Within PBE, Hf5Co4Ni in P4/mmm (+1% biaxial strain in the (001) plane) is found to have a total magnetic moment per atom of 0.33 μ_B/atom.
Na2YTe2F in Cmmm was studied in SevenNet-0 (machine-learned potential), where its ΔEf equals -1.68 eV per atom.
SnSi5Ge6 in C2 ((010) biaxial strain, ε = -2%) was studied in PBEsol, where its E_strained − E_unstrained equals 7.929 meV atom⁻¹ and its ⟨σ∥⟩ (tension positive) equals -2.923 GPa.
ordered Pd2Si0.5Ge0.5 in P-6m2 was studied in PBEsol, where its a-axis lattice constant equals 4.212 Å, its unit cell dimension c equals 5.558 Å, its mass density equals 10.24 g/cm3 and its mean nearest-neighbour distance equals 2.535 Å.
ordered In0.25Ga0.75Se in Cm ((100) biaxial strain, ε = +0.8%) was studied in GLLB-SC, where its conduction-band effective mass equals 0.13 m₀.
Within PBEsol, ordered AlP0.8As0.2 in I-4 is found to have a lowest q = 0 optical phonon frequency ν_opt (minus sign if imaginary) of 134.0 cm⁻¹, an average high-frequency dielectric constant of 8.566 and an isotropically averaged refractive index n(λ → ∞) of 2.927.
Within PBEsol, CdSnO3 in C2/m ((001) biaxial strain, ε = -3.6%) is found to have a maximum distance from O to its first-shell neighbors of 2.233 Å and a lattice strain Δd/d0 of the (001) planes of 5.167 %.
ZrNi in Pnma was studied in PBEsol, where its mean density of states in a window of roughly ±0.2 eV centred on EF equals 0.736 states/eV per atom and its melting temperature Tm equals 1504 K. When ZrNi (Cmcm) is measured, the melting point is 1513 K (solidus and liquidus determinations).
ZrMoO5 in Pm ((010) biaxial strain, ε = -1%) was studied in MACE-MPA-0 (machine-learned potential), where its E_strained − E_unstrained equals 2.680 meV atom⁻¹ and its ⟨σ∥⟩ (tension positive) equals -3.026 GPa.
Within r2SCAN+D3(BJ), CdSe in Fm-3m (started as rocksalt) (remark: doubtful) is found to have a mean density of states in a window of roughly ±0.4 eV centred on EF of 0.089 states/eV per atom.
AgTlBi2O7 in I-4m2 (at 2.5 GPa) was studied in AM05, where its average volume per atom equals 15.1 Å3/atom.
L12 VRh3 was studied in r2SCAN, where its mean density of states in a window of roughly ±0.2 eV centred on EF equals 0.554 states/eV per atom and its average band velocity magnitude at EF equals 5.095 10⁵ m/s.
SnHfO3 in R-3 ((0001) biaxial strain, ε = -3%) was studied in rev-vdW-DF2, where its a-axis lattice constant equals 5.251 Å, its unit cell dimension c equals 21.09 Å, its mass density equals 6.831 g/cm3, its mean nearest-neighbour distance equals 2.080 Å, its shortest O–X distance (X in the first shell) equals 2.062 Å and its maximum distance from O to its first-shell neighbors equals 2.150 Å.
Cs2Se in P63/mmc (at 0.5 GPa) was studied in GW (G₀W₀@PBEsol), where its computed min. direct gap equals 3.300 eV.
Within PBEsol, anti-NiAs-type NbN ((0001) biaxial strain, ε = +0.5%) is found to have an a-axis lattice constant of 2.972 Å, a unit cell dimension c of 5.489 Å, a mass density of 8.455 g/cm3, a mean nearest-neighbour distance of 2.197 Å, a shortest Nb–X distance (X in the first shell) of 2.197 Å and a maximum distance from Nb to its first-shell neighbors of 2.197 Å. In the lab, unstrained NbN (hexagonal) shows a density of 8.43 g/cm³. In the lab, unstrained NbN (δ', anti-NiAs type, P63/mmc) shows a = 2.968, c = 5.535 Å (nominal formula, NbNx).
Within LDA, NbMo3N4 in C2/m is found to have a mean density of states in a window of roughly ±0.4 eV centred on EF of 0.448 states/eV per atom.
Mo2Ru2NiSi4 in P3m1 was studied in PBE (remark: doubtful: it includes the strain energy of another functional's geometry), where its ΔEf equals -0.03 eV per atom.
rhombohedral CsGeBr3 in R3m (+1.5% shear strain between [0001] and [11-20]) was studied in PBEsol, where its harmonic mean of the directional hole effective masses equals 0.052 m₀, its E_strained − E_unstrained equals 0.271 meV atom⁻¹ and its tangential stress equals 0.174 GPa.
Within MS2, TaW2Ge3Si3 in I4mm is found to have a mean density of states in a window of roughly ±0.2 eV centred on EF of 0.232 states/eV per atom.
Co2NiSn6 in P-3m1 was studied in SevenNet-0 (machine-learned potential) (remark: without LO-TO splitting), where its highest optical phonon frequency at Γ equals 160 cm⁻¹.
Within PBEsol, zinc-blende GaAs in F-43m (+2% biaxial strain in the (110) plane, other dimensions held) is found to have an E_strained − E_unstrained of 8.763 meV atom⁻¹ and a ⟨σ∥⟩ (tension positive) of 3.119 GPa.
FeZnAsCl in Cm ((001) biaxial strain, ε = -1.2%) was studied in LDA, where its largest atomic spin magnetic moment equals 3.140 μB.
Within PBEsol, InGaAlSb3 in P3m1 (+1% [1-100] uniaxial strain) is found to have an average lateral strain of -0.297 %.
Ti5Al2C3 in R-3m (+1% [0001] uniaxial strain) was studied in PBE, where its average lateral strain equals -0.155 %.